Calculated properties

| Compound | Symmetry | System | experimental value | Method | Result |
|---|---|---|---|---|---|
| Zn₅Cd₅S₂Te₈ | Cm | - | - | MACE-MPA-0 (machine-learned potential) | volume 31 Å³/atom |
| A-type lutetium oxide | - | ε_biax = +1.5% in the (0001) plane | unstrained Lu2O3 (I213): volume 13.94 Å³/atom (diffraction) | PBE+D3 | volume 13 Å³/atom |
| GaAlN2 | P4/mmm | -2% uniaxial strain along [001] | - | GGA-PBE | static permittivity 37 |
| HgCd₃S₂Se₂ | Pm | - | - | GGA-PBE | volume 28 Å³/atom |
| AlScN₂ | P3m1 | - | - | GGA-PBE | mean electron mass 0.30 m_e |
| RuMnO₃ | R3c | ε_biax = -2% in the (0001) plane | - | CHGNet 0.3.0 (machine-learned potential) | energy relative to the unstrained cell 2.921 meV/atom; mean in-plane stress, positive in tension -2.142 GPa |
| InPdK | F-43m | at 1.5 gigapascals | - | GGA-PBEsol | volume 26 Å³/atom |
| Hf₂Ta₂CN₃ | P-6m2 | - | - | PET-OMAD-S (machine-learned potential) | energy of formation -1.3 eV/atom |
| Mn₂SeSO₈ | Amm2 | ε_biax = -1% in the (001) plane | - | CHGNet 0.3.0 (machine-learned potential) | energy relative to the unstrained cell 0.758 meV/atom; mean in-plane stress, positive in tension -0.911 GPa |
| AlGaNP | R3m | at 10 gigapascals | - | PBEsol+D3(BJ) | theoretical band gap 0.0 eV |
| Al₃In₃N₅P | P3m1 | ε_biax = +2.4% in the (0001) plane | - | GGA-PBEsol | volume 14 Å³/atom |
| magnesium silicon nitride | R-3m | - | - | PBE+D3(BJ) | energy of formation -1.1 eV/atom |